Compound	Space group	measured	Functional	V/N [A^3/atom]
RbZnBr3	P63/mmc	-	PBEsol	29.5
ordered Al0.6Ga0.4As0.6Sb0.4	R3m, no. 160	-	MACE-MPA-0 (machine-learned potential)	25.9
ordered In0.5Ga0.5N	P3m1, no. 156	-	PBEsol	13.4
ordered AlTe0.25Se0.375S0.375	P3m1, no. 156	-	PBE+D3(BJ)	24.6
CuPt	P4/mmm, no. 123	-	EAM (force field)	12.8
BiSbYb	Amm2, no. 38	-	MACE-MPA-0 (machine-learned potential)	29.9
W3Mo2Si10	Fmmm	-	PBEsol	13.3
WMoSe4	Pmma	-	rev-vdW-DF2	21.1
CdGeTe4Tl2	I-42m, no. 121	volume 31.08 Å³/atom (175 K, diffraction)	PBEsol	30.4
GeO4Ti	Pmmm, no. 47	-	r²SCAN	9.9
Al2NiPt	I4/mmm, no. 139	-	r²SCAN	13.2
ordered Sn0.25Ge0.75O2	C2/m, no. 12	-	r²SCAN	10.0